DFT results

Crystal, Symmetry, Case, Theory, Remark, Highest phonon wavenumber at q = 0 (without LO–TO splitting) [cm^-1], experimental value
cubic Ba₃AsCl₃, Pm3̄m, -, PBEsol, without LO-TO splitting, 133, -
orthorhombic cesium gold magnesium telluride (CsAuMgTe₂), Cmme, +3% equibiaxial strain in (010), r2SCAN, without LO-TO splitting, 276, -
tetragonal intermetallic HfPtPd₂, P4/mmm, -, PBEsol, without LO-TO splitting, 201, -
tetragonal potassium cobalt oxide (KCoO₂), P4/nmm, +1% equibiaxial strain in (001), HSE06, not the ground state; without LO-TO splitting, 812, -
rhombohedral ordered AlP₀.₅Sb₀.₅, R3m, +2.25% strain applied along the [0001] axis, HSE06, without LO-TO splitting, 427, -
rhombohedral intermetallic SrAg₂Ga, R3̄m, +0.8% strain applied along the [11̄00] axis, r2SCAN, without LO-TO splitting, 167, -
rhombohedral indium scandium oxide (In₃ScO₆), R3̄, using the Y₃ScO₆ cell parameters, PBEsol, without LO-TO splitting, 581, -
Na2SrOsO6, Fm-3m, -, SevenNet-l3i5+D3(BJ) (machine-learned potential), without LO-TO splitting, 841, -
chalcopyrite ZnGeP₂, I4̄2d, +0.5% equibiaxial strain in (110), r2SCAN, without LO-TO splitting, 390, unstrained ZnGeP2 (I-42d): highest zone-centre phonon 399 cm⁻¹ (optical phonon spectroscopy)
SnGeSe4, C2, -3% uniaxial strain along [100], r2SCAN, without LO-TO splitting, 282, -
In2CuAg, Pm, -, r2SCAN, without LO-TO splitting, 157, -
cubic intermetallic Li₃Tl, Fm3̄m, external pressure of 3 GPa, BEEF-vdW, doubtful: the result may have an error that comes from the set-up or the analysis; without LO-TO splitting, 443, -
rhombohedral ordered Ga₀.₈Al₀.₂P₀.₆As₀.₄, R3m, +1.5% equibiaxial strain in (101̄0), r2SCAN, without LO-TO splitting, 418, -
NiAu3Al8, Pm-3m, -, PET-OMat-S (machine-learned potential), without LO-TO splitting, 307, -
rhombohedral indium aluminum phosphide (In₃Al₄P₇), R3m, using the In₃Al₄As₇ cell parameters, PET-OMat-S (machine-learned potential), without LO-TO splitting, 397, -
CrB2, P63/mmc, -, PET-OMat-S (machine-learned potential), without LO-TO splitting, 1044, -
orthorhombic ordered Sn₀.₅Ge₀.₅, Imm2, -, GFN1-xTB (tight binding), without LO-TO splitting, 255, -
hexagonal BaZnBO₃F, P6̄, +1% equibiaxial strain in (112̄0), PBEsol, without LO-TO splitting, 1236, -
Mg2Cl3Br, Pmm2, -, PET-OMat-S+D3(BJ) (machine-learned potential), without LO-TO splitting, 395, -
orthorhombic intermetallic YScSn₂, Amm2, -, SevenNet-0 (machine-learned potential), without LO-TO splitting, 156, -
hexagonal titanium nitride (Ti₃N), P6₃22, -, r2SCAN, without LO-TO splitting, 581, -
rucklidgeite (PbBi2Te4), R-3m, -, rVV10, without LO-TO splitting, 132, -
tetragonal ordered GaAs₀.₂₅P₀.₇₅, I4̄2m, -, PBEsol, without LO-TO splitting, 373, -
monoclinic Au₂Ge₂BiSb, Pm, -0.5% strain applied along the [001] axis, r2SCAN, without LO-TO splitting, 151, -
Ba3La, Fm-3m, -, HSE06, without LO-TO splitting, 78, -
ω-Zr, P6/mmm, -, HSE06, without LO-TO splitting, 166, -
monoclinic ordered PbSnSe₀.₅S₀.₅Te, Pm, -, r2SCAN, without LO-TO splitting, 176, -
cubic intermetallic MgYPt₂, Fm3̄m, -, PBEsol, without LO-TO splitting, 246, -
BaSi2, P4332, -, PBEsol+D3, without LO-TO splitting, 378, "BaSi2 (orthorhombic, Pnma): highest zone-centre phonon 486 cm⁻¹ (film, Raman microscopy)"
L12 CrPt₃, -, -1.5% equibiaxial strain in (001), HSE06, without LO-TO splitting, 218, -
ordered cubic perovskite Pb₂InNbO₆, -, -, PBEsol, without LO-TO splitting, 830, -
tetragonal platinum sulfide (PtS), P4₂/mmc, -, r2SCAN, without LO-TO splitting, 473, -